Calculated properties

hexagonal gadolinium chloride, (0001) facet, 4.0 Å film by revPBE => largest local spin magnetic moment μ_spin 7.052 Bohr magnetons
B1 thorium monoantimonide, (001) facet, 18.9 Å film by r2SCAN => ⟨d_NN⟩ 3.138 Å, film thickness t from the outermost nuclear positions 16.40 Å, minimum nearest-neighbour distance 3.054 Å
ordered Al₀.₂₅In₀.₇₅N in P-43m by SevenNet-l3i5 (machine-learned potential) => B_0 143 GPa
ordered Sn₀.₅Ge₀.₅Se₀.₅Te₀.₅ in R3m by r2SCAN (remark: doubtful: it includes the strain energy of another functional's geometry) => E_f -0.21 eV atom⁻¹
L11 NiCu, (10-10) facet, 5.7 Å film by PBEsol (remark: doubtful) => net spin moment 0.13 μB/atom
Zn₃S₂Se in Cc, (010) facet, 17.2 Å film by HSE06@PBE => calculated E_g^dir 3.379 eV
θ-alumina, (001) facet, 10.9 Å film by PBE+D3(BJ) => conduction band minimum below the vacuum level 3.96 eV; vs experiment: Al2O3 (phase not stated): electron affinity = 1.92 eV
GeSi2N4 in P21/m, (010) surface, 5.9 Å film by PBEsol => γ_surf 2.50 J/m²
TiBrCl in P4/nmm, (100) facet, 11.5 Å film by HSE06 => ionisation energy 5.97 eV
CaGa2GeTe in P63mc by PET-MAD-S 1.6 (machine-learned potential) => stiffness matrix element C44 24.80 GPa, polycrystalline Poisson's ratio ν (Hill average) 0.243, longitudinal wave speed c_L in a polycrystal 4.189 km s⁻¹, S-wave velocity of the polycrystalline material 2.441 km s⁻¹, elastic-constant Debye temperature T_D 271.4 K
intermetallic Ru₂PtNi in Pmmm, (110) facet, 6.5 Å film by r2SCAN => electron work function 5.15 eV
ordered WS₁.₅Te₀.₅ in R3m by PBE+D3(BJ) => calculated maximum bandgap in the neighbourhood of the Fermi energy 0.467 eV, calculated HOMO-LUMO energy gap ΔE_HL 0.467 eV
TaWSe4, sheet by PBEsol => electron work function 5.38 eV
Zn₂AsI in P3m1 by PBE (remark: doubtful: it includes the strain energy of another functional's geometry) => E_f -0.31 eV atom⁻¹
ordered Zn₀.₅Cd₀.₅O in P4/mmm, (110) facet, 11.5 Å film by r2SCAN => ionisation energy 4.59 eV
ordered In₀.₅Ga₀.₅S in P-3m1, 2D sheet, 2 layers by HSE06@PBE => calculated E_g^dir 2.387 eV
RbAuI3 in C2/m by HSEsol => calculated E_gap 0.82 eV; vs experiment: band gap = 1.11 eV (distorted double perovskite, monoclinic, powder absorption spectroscopy)
Cd2Hg2ZnTe5 in R3m, (11-20) surface, 6.9 Å film by PBE => calculated E_gap 1.10 eV
HfTa₃Se₃O₅ in Pmm2 by LDA (remark: doubtful: it includes the strain energy of another functional's geometry) => energy of mixing ΔE_mix (reference states: HfTa₃O₈ and HfTa₃Se₈, both in space group Pmmm) 103.5 meV/atom
Ir2Al9 in P21/c by LDA (remark: doubtful: it includes the strain energy of another functional's geometry) => E_f -0.52 eV atom⁻¹
rutile titanium dioxide, (110) facet, 9.9 Å film by PET-OMAD-S+D3(BJ) (machine-learned potential) => γ_surf 1.31 J/m²; vs experiment: TiO2 (rutile, P42/mnm): mean surface energy = 2.2 J/m² (calorimetry)
niobium molybdenum oxide NbMo₃O₈, 2D sheet by optB88-vdW (remark: doubtful: the cell and its end members may not have kept one structure) => alloy formation energy referenced to the corresponding MoO₂ and NbO₂ sheets -13.24 meV/atom
alpha-cristobalite silica, (100) facet, 5.0 Å film by PBEsol => conduction band minimum below the vacuum level 2.87 eV; vs experiment: SiO2 (amorphous): electron affinity = 0.9 eV (298 K)
magnesium indium antimonide MgIn₂Sb in Cm by PBE+D3 (remark: doubtful: it includes the strain energy of another functional's geometry) => E_f -0.10 eV atom⁻¹
NbSiC₂ in P3m1, (11-20) facet, 9.7 Å film by PBE => γ_surf 1.70 J/m²
zirconium titanium niobium nitride Zr₂Ti₂NbN₅ in C2/m, (100) facet, 17.9 Å film by MACE-MPA-0 (machine-learned potential) => γ_surf 2.40 J/m²
intermetallic InPb, slab model of the (010) surface, about 10 Å thick ({110} on the underlying cubic axes) by PBEsol (remark: doubtful) => average DOS within approximately ±0.2 eV of the Fermi level 0.530 states/eV per atom
SbSeBr in Pnma, neutral Sb vacancy, 24-atom cell, from the pure elements by MS2 (remark: doubtful: it includes the strain energy of another functional's geometry) => defect formation enthalpy ΔH_f 2.32 eV
ordered In₀.₅Ga₀.₅Se, 2D sheet by HSE06 => calculated maximum bandgap in the neighbourhood of the Fermi energy 2.568 eV, calculated HOMO-LUMO energy gap ΔE_HL 2.568 eV
B20 nickel monosilicide, (001) facet, 6.8 Å film by vdW-DF-cx => average DOS within approximately ±0.2 eV of the Fermi level 0.391 states/eV per atom
lithium copper molybdenum oxide Li₂CuMo₂O₈ in P-1 by PET-OMat-S (machine-learned potential) => volume per atom 11.2 Å^3/atom
thallium yttrium sulfide TlYS₂ in R-3m, (11-20) facet, 4.0 Å film by r2SCAN => conduction band minimum below the vacuum level 2.81 eV